Calculated properties

Cd3Ba3SbAs2H3 (R3) by PBEsol → elastic stiffness coefficient c13 24.39 GPa, elastic stiffness coefficient c33 47.05 GPa, elastic stiffness coefficient c44 33.06 GPa, Hill-averaged Poisson ratio 0.232, isotropic aggregate V_P 3.638 km/s, aggregate shear-wave velocity V_S 2.149 km/s
Sr3Li4Ge2N6 (C2/m) by HSE06+BSE → index of refraction n at a wavelength of 589 nm accounting for electron-hole attraction 2.442
PtRu2Ta (I-4m2) by HSE06 (remark: without LO-TO splitting) → highest Γ-point phonon frequency 230 cm⁻¹
RuIr2Zn6Pd3 (Cmmm) by optPBE-vdW → average DOS within approximately ±0.4 eV of the Fermi level 0.589 states/eV per atom
MoRhAg (Imm2) by PET-OMat-S (machine-learned potential) → B_0 182 GPa
W4V5 (P-3m1) by mBEEF → volume per atom 14.0 Å³ per atom
defect chalcopyrite CdIn2Te4 (I-4) by PET-MAD-S 1.6 (machine-learned potential) → average κ_L at 300 K 2.911 W m-1 K-1, phonon thermal conductivity perpendicular to the c-axis at 300 K 2.714 W m-1 K-1, c-axis phonon thermal conductivity κ_ph at T = 300 K 3.305 W m-1 K-1, mean phonon thermal conductivity κ_ph at 300 K, excluding phonon-isotope scattering 2.945 W m-1 K-1 [expt.: thermal conductivity 1.2 W/(m K) (300 K)]
Ni3Mo (P6_3/mmc) by BEEF-vdW → enthalpy of formation -0.02 eV atom⁻¹
TiHfN (P3m1) by MS2 → average DOS within approximately ±0.2 eV of the Fermi level 0.894 states/eV per atom, average v_F 2.550 10⁵ m/s
ordered Sc3Si0.5Ge0.5C (Fm-3m), under biaxial strain of -1.6% in the (001) plane by v2-sregTM → average DOS within approximately ±0.2 eV of the Fermi level 0.454 states/eV per atom
Ti4C2SbTe (P-6m2), cell parameters taken from Hf4C2SbTe by PBEsol → ρ_ab (phonon-limited, 300 K) 43.13 uOhm cm, ρ_c (phonon-limited, 300 K) 95.13 uOhm cm, λ 0.487, electron mean free path at 300 K 3.487 nm
Pd2La2Si (Immm) by SG4 (remark: doubtful: it includes the strain energy of another functional's geometry) → enthalpy of formation -0.85 eV atom⁻¹
Zr2CSi (Pmn2_1) by rev-vdW-DF2 → average DOS within approximately ±0.2 eV of the Fermi level 0.331 states/eV per atom
In2Mg6C (P4/mmm) by PBEsol+SOC (remark: doubtful: the average over energy may be far from the value at the Fermi level itself, and can even change the other way) → average DOS within approximately ±0.2 eV of the Fermi level 0.366 states/eV per atom
NbLaO4 (P2/c), cell parameters taken from LuNbO4 by r2SCAN+D3(BJ)-ATM → static ε_r 17.1 [expt.: unstrained NbLaO4 (phase not stated): static permittivity 19.3 (ceramic, sintered at 1250 C)]
Ga3Ru2Ca (P6/mmm) by PET-MAD-S 1.6 (machine-learned potential) → enthalpy of formation -0.45 eV atom⁻¹
Mg3Cd3S2Se4 (P-3m1) by LDA → calculated band gap E_g 0.29 eV
Hf2CSn MAX phase by PET-OMat-S (machine-learned potential) → lowest optical phonon frequency at Γ (imaginary shown as negative) 52.11 cm⁻¹
YClBr2 (C2/m) by LDA (remark: doubtful) → hole conductivity effective mass (directional harmonic mean) 1.282 m₀
ordered Cd0.75Hg0.25S0.25Te0.75 (P3m1) by SOGGA11-X → volume per atom 33.3 Å³ per atom
InPdPtSc (F-43m) by PBEsol → enthalpy of formation -0.92 eV atom⁻¹
Tl2CdSiSe4 (I-42m) by PET-OMat-S (machine-learned potential) → volume per atom 28.6 Å³ per atom
alpha-quartz SiO2 (P3_221) by SOGGA11-X → calculated direct gap E_g,dir 9.963 eV [expt.: SiO2 (P42/mnm): optical gap 8.75 eV (single crystal, 290 K, optical absorption threshold)]
RhNi2Ag3 (P4/mmm), on the lattice of RhNi2Zn3 by HSE06 (remark: doubtful) → lowest optical phonon frequency at Γ (imaginary shown as negative) -112.9 cm⁻¹
IrMo3Nb4 (Pmmm) by PBEsol → lowest optical phonon frequency at Γ (imaginary shown as negative) 96.73 cm⁻¹
ordered Cu2Si0.5Ge0.5S2Te (Cm) by LDA (remark: doubtful: the gap is so narrow that the bands may be inverted) → hole conductivity effective mass (directional harmonic mean) 0.205 m₀
InAl3As3Bi (P3m1) by PBEsol → volume per atom 26.3 Å³ per atom
In2CaP2 (R-3m) by HSE06 → calculated band gap E_g 1.07 eV
inverse perovskite InLa3O, pressurized to 1 GPa by WC → average DOS within approximately ±0.2 eV of the Fermi level 0.633 states/eV per atom
Fr4ZnAs2 (R-3m), on the lattice of Fr4ZnP2 by HISS+SOC → calculated direct gap E_g,dir 1.324 eV
CdMg2O3 (C2/c) by HSE06 → calculated band gap E_g 3.11 eV
RbBrF2 (R-3m), on the lattice of KBrF2 by r2SCAN-L (remark: doubtful: a control may not isolate what it is meant to, or may not be quite as described) → calculated direct gap E_g,dir 2.947 eV